DFT results

Q: What does DFT (LDA) give for the AuCuSn8(010) surface [C222, no. 21] (18.3 Å thick film) (remark: doubtful)?
A: The density of states N(E) averaged over approximately E_F ± 0.2 eV is 0.507 states/eV per atom.

Task: estimate the DFT (PBE) result for a (110) film of ZnCdO2 (t_film ≈ 9 Å, surface ∥ parent {100}_cubic, outermost Cd → Ca).
Answer: VBM depth below vacuum 3.9 eV

Q: What does DFT (PBEsol) give for Ga substituting for Si in alpha-cristobalite SiO2 [P41212] (1 in 8)?
A: The maximum local spin moment is 0.120 Bohr magnetons.

Task: estimate the PET-OMAD-S (machine-learned potential) result for Al3GaPSb3 [Amm2, no. 38].
Answer: Voigt–Reuss–Hill shear modulus 28.28 GPa, modulus of elasticity (Hill average) 72.54 GPa, maximum zone-centre vibrational frequency of the computational cell 371.7 cm-1, ΔE_mix vs. Amm2 Ga4PSb3 and Amm2 Al4PSb3 17.98 meV per atom, isotropic Poisson ratio (VRH) 0.283 and empirically estimated Vickers hardness 4.270 GPa

Task: estimate the DFT (r2SCAN) result for Pb substituting for Al (site 2 of 3) in InAl5As6 [P-3m1] (5% Pb).
Answer: density of states N(E) averaged over approximately E_F ± 0.4 eV 0.234 states/eV per atom

Task: estimate the DFT (PBE) result for the (010) surface of Hf2TaNbC4 [C2/m] (4.8 Å film).
Answer: E_vac − E_F 3.8 eV

Task: estimate the DFT (PBE) result for the (001) surface of ScZr2C3 [I4/mmm] (20.8 Å film).
Answer: density of states N(E) averaged over approximately E_F ± 0.2 eV 0.425 states/eV per atom

Task: estimate the PET-OMat-S (machine-learned potential) result for TaVP2 [Imm2, no. 44].
Answer: lowest zone-center optical phonon frequency (negative if imaginary) 172.8 cm-1

Q: What does DFT (PBE) give for tistarite (Ti2O3) (remark: doubtful: it includes the strain energy of another functional's geometry)?
A: The formation energy per atom is -2.9 eV atom⁻¹.
Experimentally, Ti2O3 (R-3c) has a formation enthalpy of -1520.9 kJ/mol (β, 298 K).

Task: estimate the HSEsol result for the In3PAsSb(010) surface [Imm2, no. 44] (8.9 Å thick film).
Answer: VBM depth below vacuum 5.1 eV

Task: estimate the WC result for Na6AuCuO4 [Cmmm].
Answer: electron effective mass 0.96 m₀

Q: What does DFT (PBE) give for HgBa2Ca2Cu3O8 [P4/mmm]?
A: The a-axis length is 3.902 Å and the lattice constant c is 16.28 Å.
In the lab, it shows a = 3.85, c = 15.816 Å (HBCCO-1223, 298 K, partly Tl-substituted, excess oxygen, neutron diffraction).

Q: What does DFT (r2SCAN) give for Pt6NiPdSi8 [Pm, no. 6] (remark: doubtful: it includes the strain energy of another functional's geometry)?
A: The ΔE_mix vs. Pmc21 Pt3NiSi4 and Pmc21 Pt3PdSi4 is 1.691 meV per atom.

Task: estimate the DFT (PBEsol) result for the Ag2CuAl(100) surface [I-4m2, no. 119] (7.7 Å thick film).
Answer: calculated band gap 0.0 eV

Task: estimate the DFT (PBEsol) result for the (10-10) surface of hexagonal diamond Si [P63/mmc] (9.9 Å film, hydrogen-capped).
Answer: slab thickness between the outermost non-H nuclei 7.672 Å and minimum interatomic distance excluding H atoms 2.340 Å

Task: estimate the DFT (PBE) result for a sheet of Mo2Re2SeS7.
Answer: formation energy per atom -0.6 eV atom⁻¹

Task: estimate the DFT (PBE) result for LiAg2 [P-3m1, no. 164].
Answer: density of states N(E) averaged over approximately E_F ± 0.2 eV 0.288 states/eV per atom and average electron speed at the Fermi level 10.93 10⁵ m/s

Task: estimate the DFT (PBE) result for rutile GeO2 [P42/mnm].
Answer: calculated band gap 1.1 eV
Experiment gives it a band gap of 4.68 eV (rutile, 10 K, optical absorption).

Task: estimate the DFT (r2SCAN) result for C substituting for B in LiRhB2 [P-6m2] (1 in 12).
Answer: substitution energy E_sub 0.8 eV

Task: estimate the DFT (PBEsol) result for a neutral Ni vacancy in PdNiSi4 [R-3m] (24-atom cell).
Answer: average outward displacement of the defect's nearest neighbors -0.056 Å and max. displacement of host atoms 0.341 Å

Task: estimate the DFT (PBEsol) result for W substituting for Nb in TaNbAl6 [Cmmm] (under -0.75% of biaxial strain in the (010) plane ({001} on the underlying tetragonal axes), 1 in 4).
Answer: a-axis length 5.370 Å, cell parameter along the b axis 8.514 Å, lattice constant c 5.370 Å, average distance from the dopant site to its 12 nearest neighbors 2.789 Å and relative change in mean atomic volume -0.529 %

Task: estimate the DFT (PBEsol) result for the TiPtSi(010) surface [Pnma, no. 62] (7.6 Å thick film).
Answer: average nearest-neighbour interatomic distance 2.443 Å, slab thickness between the outermost nuclei 6.011 Å and minimum distance between any two atoms 2.338 Å

Task: estimate the DFT (PBE) result for Ag2Tl2AsCl [Pmn2_1, no. 31].
Answer: formation energy per atom -0.2 eV atom⁻¹

Q: What does hybrid DFT (HSE06) give for a sheet of In2TeSe [R3m, no. 160] (thickness of 2 layers)?
A: The calculated E_g (direct) is 1.545 eV.